{"formula": "zircon (ZrSiO4)", "xc": "r2SCAN+D4", "cell volume per atom [Å3/atom]": 10.9, "lab value": "volume 10.97 Å³/atom (diffraction)"}
{"formula": "OsAl2", "sg": "I4/mmm", "xc": "vdW-DF2", "heat of formation [eV per atom]": -0.57}
{"formula": "CaBi2", "sg": "Cmcm", "xc": "DFT-r2SCAN", "longitudinal wave velocity vl [km/s]": 2.75, "transverse sound velocity vt [km/s]": 1.46, "Debye temperature [K]": 152, "lab value": "Debye temperature 157 K (orthorhombic ZrSi2 type, single crystal, calorimetric, low-temperature specific heat in 500 Oe)"}
{"formula": "Rb4Ge(P2Se6)2", "sg": "Pca2_1", "xc": "r2SCAN+D4", "heat of formation [eV per atom]": -0.65}
{"formula": "Cs2In2(Te4O10)(TeO3)2", "sg": "P-1", "xc": "DFT-HSE06", "heat of formation [eV per atom]": -1.25}
{"formula": "yttrium indate", "sg": "P6_3cm", "xc": "HSE06+D3", "theoretical min. direct gap [eV]": 4.00}
{"formula": "orthorhombic erbium ferrite", "xc": "BLYP", "cell volume per atom [Å3/atom]": 11.6, "lab value": "volume 11.15 Å³/atom (diffraction)"}
{"formula": "KSbSe2", "sg": "P-1", "xc": "r2SCANh", "lattice parameter a [Å]": 6.513, "cell length b [Å]": 6.529, "c [Å]": 12.489, "lattice angle α [deg]": 98.50, "β angle [deg]": 99.00, "unit-cell parameter γ [deg]": 102.82}
{"formula": "Ba5Ta4O15", "sg": "P-3m1", "xc": "optB86b-vdW", "cell volume per atom [Å3/atom]": 14.3, "lab value": "volume 14.23 Å³/atom (diffraction)"}
{"formula": "Cs5P5Se12", "sg": "P-4", "xc": "DFT-HSE06", "lattice parameter a [Å]": 14.302, "c [Å]": 7.702, "lab value": "a = 13.968, c = 7.546 Å (292 K, diffraction)"}
{"formula": "orthorhombic perovskite samarium scandium oxide", "xc": "PBE+D3", "bulk elastic modulus [GPa]": 169}
{"formula": "galena (lead monosulfide)", "case": "geometry from r2SCAN plus rVV10 nonlocal correlation", "xc": "DD-RSH-CAM", "theoretical min. direct gap [eV]": 0.57, "lab value": "smallest direct gap 0.41 eV (rocksalt, 300 K)"}
{"formula": "YNiGe3", "sg": "Cmmm", "xc": "LAK", "lattice parameter a [Å]": 4.134, "cell length b [Å]": 21.754, "c [Å]": 4.140, "lab value": "a = 4.06, b = 21.529, c = 4.063 Å (SmNiGe3-type orthorhombic, powder XRD, on the paper's own axes)"}
{"formula": "cubic scandium sesquioxide", "sg": "Ia-3", "xc": "revTPSS", "heat of formation [eV per atom]": -3.62, "lab value": "formation enthalpy -1908 kJ/mol, or -3.9557 eV/atom"}
{"formula": "Pb3BiV3O12", "sg": "Cc", "xc": "DFT-PBE", "cell volume per atom [Å3/atom]": 17.4}
{"formula": "Pt2B", "sg": "P6_3/mmc", "xc": "PET-MAD (a learned potential that was trained on r2SCAN), at its own relaxed structure and not DFT's", "heat of formation [eV per atom]": -0.20}